Computed values

| Formula | Space group | System | Method | Remark | Result | expt. |
|---|---|---|---|---|---|---|
| Bi₂CeLi₃ | #164 | - | DFT (LDA) | - | largest atomic spin magnetic moment 0.890 Bohr magnetons | - |
| BeCuF$_4$ | P2$_1$/c | - | DFT-PBEsol | - | largest atomic spin magnetic moment 0.731 Bohr magnetons | - |
| NiO | R$\bar{3}$m | - | MS0 | - | largest atomic spin magnetic moment 1.600 Bohr magnetons | ordered moment = 1.8 μB (NaCl type, rhombohedrally distorted, for Ni) |
| AcCuTeO$_6$ | P312 | sheared by +1.2% between the [11$\bar{2}$0] and [0001] axes | DFT-HSE06 | - | largest atomic spin magnetic moment 1.105 Bohr magnetons; strain-induced change in total energy 0.376 meV atom⁻¹; shear component of the stress tensor 0.735 GPa | - |
| fluorite-type CrO2 | Fm-3m | - | PBE0 | - | largest atomic spin magnetic moment 2.276 Bohr magnetons | - |
| Sc$_3$VO$_4$Br$_4$ | Fmm2 | - | DD-RSH-CAM | - | largest atomic spin magnetic moment 1.702 Bohr magnetons | - |
| CaFeOSe | P2$_1$ | - | TASK | - | largest atomic spin magnetic moment 3.532 Bohr magnetons | CaFeOSe (Cmc21): ordered moment = 3.52 μB (for Fe, 5 K, powder neutron diffraction) |
| HgMn$_3$S$_2$Te$_2$ | R3m | using the HgZn$_3$S$_2$Te$_2$ cell parameters | DFT-HSE06 | - | largest atomic spin magnetic moment 4.535 Bohr magnetons | - |
| MgLu$_2$CoO$_6$ | R$\bar{3}$ | - | DFT-r2SCAN | - | largest atomic spin magnetic moment 0.843 Bohr magnetons | - |
| Sc$_3$VO$_4$Cl$_4$ | Fmm2 | - | DFT (LDA) | - | largest atomic spin magnetic moment 2.023 Bohr magnetons | - |
| NiPtCl$_6$ | R$\bar{3}$ | - | DFT-PBEsol | - | largest atomic spin magnetic moment 1.302 Bohr magnetons | - |
| Pb$_2$MnTeO$_6$ | Fm$\bar{3}$m | - | HSE12 | not the ground state | largest atomic spin magnetic moment 4.423 Bohr magnetons | - |
| VClBr$_3$ | Pmn2$_1$ | at p = 2 GPa | HSE06+D3(BJ) | - | largest atomic spin magnetic moment 0.954 Bohr magnetons | - |
| KGdTe$_2$ | R$\bar{3}$m | uniaxial strain ∥ [0001]: -0.8% | r2SCAN+SOC | - | largest atomic spin magnetic moment 6.781 Bohr magnetons; largest orbital moment magnitude on any atom 0.010 Bohr magnetons | - |
| FeF$_4$ | Cmmm | - | DFT-r2SCAN | not the ground state | largest atomic spin magnetic moment 3.191 Bohr magnetons | - |
| Ag$_2$CrInO$_4$ | C2/m | - | N12 | not the ground state | largest atomic spin magnetic moment 2.747 Bohr magnetons | - |
| CuBrCl | P2$_1$/m | - | HSE03 | doubtful | largest atomic spin magnetic moment 0.593 Bohr magnetons | - |
| NaTbO$_2$ | I4$_1$/amd | (001) biaxial strain, ε = +0.5% | PBEsol+SOC | - | largest atomic spin magnetic moment 5.738 Bohr magnetons; largest orbital moment magnitude on any atom 1.315 Bohr magnetons | - |
| RbRhF$_6$ | R$\bar{3}$m | - | HSEsol | - | largest atomic spin magnetic moment 1.177 Bohr magnetons | - |
| FeCuO | P4/nmm | - | DFT-PBEsol | not the ground state | largest atomic spin magnetic moment 2.809 Bohr magnetons | - |
| Ni$_3$Zn$_3$Si | R$\bar{3}$m | using the Ni$_3$Zn$_3$Ga cell parameters | r2SCAN+rVV10 | - | largest atomic spin magnetic moment 0.000 Bohr magnetons | - |
| LiOsF$_6$ | P312 | - | DD-PBE0 | - | largest atomic spin magnetic moment 2.430 Bohr magnetons | - |
| FrOsF$_6$ | R$\bar{3}$m | (10$\bar{1}$0) biaxial strain, ε = -2% | DFT-r2SCAN | - | largest atomic spin magnetic moment 1.673 Bohr magnetons; strain-induced change in total energy 1.595 meV atom⁻¹; direction-averaged in-plane stress σ$_{ip}$ (positive for tension) -0.675 GPa | - |
| hexagonal Gd2O3 | P-3m1 | - | PBEsol+D3(BJ)+U | - | largest atomic spin magnetic moment 6.848 Bohr magnetons | - |
| EuC$_2$ | I4/mmm | - | HISS | - | largest atomic spin magnetic moment 6.828 Bohr magnetons | - |
| HgCrF$_6$ | R$\bar{3}$ | - | DFT-r2SCAN | - | largest atomic spin magnetic moment 1.722 Bohr magnetons | - |
| Li$_2$CoSnS$_4$ | I$\bar{4}$2m | - | AM05 | - | largest atomic spin magnetic moment 2.228 Bohr magnetons | - |
| FeTaO$_4$ | F222 | - | HISS | - | largest atomic spin magnetic moment 4.201 Bohr magnetons | FeTaO4 (P42/mnm): ordered moment = 2.96 μB (for Fe, 77 K) |
| CaInFeF6 | P312 | - | r2SCANh | - | largest atomic spin magnetic moment 4.230 Bohr magnetons | - |
| CaRuO4 | I41/a | -0.5% biaxial strain in the (001) plane | DFT-PBEsol | - | largest atomic spin magnetic moment 0.797 Bohr magnetons; strain-induced change in total energy 0.341 meV atom⁻¹; direction-averaged in-plane stress σ$_{ip}$ (positive for tension) -0.867 GPa | - |
| Li$_2$MnSnSe$_4$ | I$\bar{4}$ | - | RS-DDH | - | largest atomic spin magnetic moment 4.512 Bohr magnetons | - |
| NiZrO$_3$ | R$\bar{3}$ | - | optB88-vdW | - | largest atomic spin magnetic moment 1.553 Bohr magnetons | - |